{"compound": "SiS", "space_group": "No. 36", "system": "+3% biaxial strain in (010), no Poisson relaxation", "method": "rVV10", "remark": "without LO-TO splitting", "highest-frequency Γ mode without LO–TO splitting [cm⁻¹]": 542}
{"compound": "Rb4SSe", "space_group": "No. 123", "system": "(001) biaxial strain, ε = +0.5%", "method": "DFT (PBEsol)", "V/N [Å^3/atom]": 40}
{"compound": "Ba3V2O8", "space_group": "No. 166", "system": "(0001) biaxial strain, ε = -0.5%", "observed": "unstrained Ba3V2O8 (R-3m): volume 15.70 Å³/atom (diffraction)", "method": "r2SCAN meta-GGA", "V/N [Å^3/atom]": 16}
{"compound": "rhombohedral SnTe", "observed": "SnTe (Fm-3m): shear modulus 20.8 GPa (isotropic average of measured elastic constants), Young's modulus 51.2 GPa (ultrasonic pulse echo), Poisson's ratio 0.267 (isotropic average of measured elastic constants), longitudinal speed of sound 3.23 km/s (298 K), transverse speed of sound 1838 m/s", "method": "PET-OMAD-S (machine-learned potential)", "Hill shear modulus [GPa]": 21.60, "Hill-averaged Young's modulus [GPa]": 55.52, "relative energy (rocksalt phase = 0) [meV/atom]": 0.44, "VRH Poisson's ratio": 0.285, "longitudinal sound velocity vl (polycrystalline) [km s⁻¹]": 3.299, "transverse wave speed cT in a polycrystalline solid [km s⁻¹]": 1.808}
{"compound": "ZrScRh10", "space_group": "No. 12", "method": "WC", "density of states within about 0.4 eV of the Fermi energy [states/eV per atom]": 1.152}
{"compound": "SrAgIBr5", "space_group": "No. 1", "method": "DFT (PBEsol)", "formation energy [eV/atom]": -1.0}
{"compound": "Nb2MoAu", "space_group": "No. 225", "method": "DFT (PBEsol)", "remark": "without LO-TO splitting", "highest-frequency Γ mode without LO–TO splitting [cm⁻¹]": 201}
{"compound": "Lu2CCl2", "space_group": "No. 166", "system": "pressure: 1.5 GPa", "method": "DFT-LDA", "computed Eg (direct) [eV]": 0.875}
{"compound": "In2Ga2S3Se", "space_group": "Cm", "system": "+3% biaxial strain in the (100) plane, other dimensions held", "method": "HISS", "computed Eg (direct) [eV]": 1.682}
{"compound": "ScZrSi2P2", "space_group": "No. 99", "method": "HSE06 hybrid DFT", "formation energy [eV/atom]": -0.7}
{"compound": "Sr2PdPtSb2", "space_group": "No. 7", "method": "r2SCAN+D3(BJ)-ATM", "density of states within about 0.4 eV of the Fermi energy [states/eV per atom]": 0.398}
{"compound": "V4Mo2N3", "space_group": "No. 5", "method": "DFT (PBEsol)", "V/N [Å^3/atom]": 11}
{"compound": "K2CdZnP2", "space_group": "No. 187", "method": "PET-OMat-S (machine-learned potential)", "bulk elastic modulus [GPa]": 32}
{"compound": "Mo4GaGeC2", "space_group": "No. 187", "method": "PET-OMat-S (machine-learned potential)", "Hill shear modulus [GPa]": 79.11, "Hill-averaged Young's modulus [GPa]": 208.9, "second-order elastic constant C11 [GPa]": 271.1, "second-order elastic constant C12 [GPa]": 125.9, "second-order elastic constant C13 [GPa]": 170.3, "second-order elastic constant C33 [GPa]": 276.7}
{"compound": "BaLa3Pd", "space_group": "No. 107", "system": "keeping the BaSr3Pd lattice", "method": "r2SCAN meta-GGA", "density of states within about 0.2 eV of the Fermi energy [states/eV per atom]": 2.153}
{"compound": "Hf2CrIn", "space_group": "No. 123", "method": "r2SCAN meta-GGA", "a-axis length [angstrom]": 3.323, "unit cell dimension c [angstrom]": 6.871, "crystallographic density Dx [g/cm3]": 11.47, "average nearest-neighbor distance ⟨dNN⟩ [angstrom]": 2.846, "minimum distance from Cr to its nearest neighbors [angstrom]": 2.775, "maximum first-shell bond length around chromium [angstrom]": 2.775}
{"compound": "PbSiP2", "space_group": "No. 122", "system": "keeping the CdSiP2 lattice", "method": "LAK", "density of states within about 0.2 eV of the Fermi energy [states/eV per atom]": 0.184}
{"compound": "AgO2F6", "space_group": "P-1", "system": "at 1 GPa", "method": "r2SCAN+D3(BJ)", "total magnetic moment per atom [μB per atom]": 0.1}
{"compound": "w-BN", "space_group": "P63mc", "system": "-1% biaxial strain in the (11-20) plane", "observed": "unstrained BN (F-43m): volume 5.91 Å³/atom (diffraction)", "method": "PET-OMat-S (machine-learned potential)", "V/N [Å^3/atom]": 6}
{"compound": "InGeSbS", "space_group": "No. 156", "method": "PBEsol+D3(BJ)", "me* [m_e]": 0.25}
{"compound": "Ca2SeTe", "space_group": "No. 160", "method": "HSE06+BSE", "binding energy of the first direct exciton [eV]": 0.380, "excitation energy of the lowest-lying bright excitonic state [eV]": 2.815, "refractive index at 589 nm including excitonic effects": 2.780}
{"compound": "As4Se3SBr4", "space_group": "No. 8", "method": "SCAN", "computed energy gap [eV]": 1.3}
{"compound": "Mg2In", "space_group": "No. 71", "method": "DFT (PBEsol)", "VRH Poisson's ratio": 0.321, "longitudinal sound velocity vl (polycrystalline) [km s⁻¹]": 4.071, "transverse wave speed cT in a polycrystalline solid [km s⁻¹]": 2.089, "ΘD (elastic) [K]": 247.3}
{"compound": "beta-GaSe", "system": "(10-10) biaxial strain, ε = +1%", "observed": "unstrained GaSe (hexagonal layered (beta), P63/mmc): highest zone-centre phonon 306.4 cm⁻¹ (single crystal, Raman scattering)", "method": "HSE06+D3", "remark": "without LO-TO splitting", "highest-frequency Γ mode without LO–TO splitting [cm⁻¹]": 309}
{"compound": "SrCaO2", "space_group": "No. 123", "method": "WC", "computed Eg (direct) [eV]": 3.257}
{"compound": "MgZn4S3Te2", "space_group": "No. 44", "system": "[100] axis strained uniaxially by +1%", "method": "r2SCAN meta-GGA", "remark": "without LO-TO splitting", "highest-frequency Γ mode without LO–TO splitting [cm⁻¹]": 353}
{"compound": "Mg3N2", "space_group": "No. 194", "system": "(0001) biaxial strain, ε = -2.25%", "observed": "unstrained Mg3N2 (Ia-3): band gap 2.8 eV", "method": "HSE06 hybrid DFT", "computed Eg (direct) [eV]": 2.610, "E_strained − E_unstrained [meV/atom]": 12.48, "average in-plane stress (tensile positive) [GPa]": -7.468}
{"compound": "thortveitite-type In2Si2O7", "system": "[010] axis strained uniaxially by -0.8%", "method": "r2SCANh", "remark": "doubtful: the step to a band edge, which was taken from another method's bands, may not hold here", "computed energy gap [eV]": 4.6}
{"compound": "GaAl3P3Sb", "space_group": "Pmm2", "method": "r2SCAN+D4", "remark": "without LO-TO splitting", "highest-frequency Γ mode without LO–TO splitting [cm⁻¹]": 448}
{"compound": "BeCdZn3Se5", "space_group": "No. 44", "method": "DFT (PBEsol)", "transverse wave speed cT in a polycrystalline solid [km s⁻¹]": 2.276, "ΘD (elastic) [K]": 269.6}
{"compound": "Al2CrN3", "space_group": "No. 12", "method": "HSE06 hybrid DFT", "formation energy [eV/atom]": -1.2}
{"compound": "Fr2TlInI6", "space_group": "No. 225", "method": "r2SCAN+SOC", "hole effective mass (harmonic mean over directions) [m_e]": 0.549}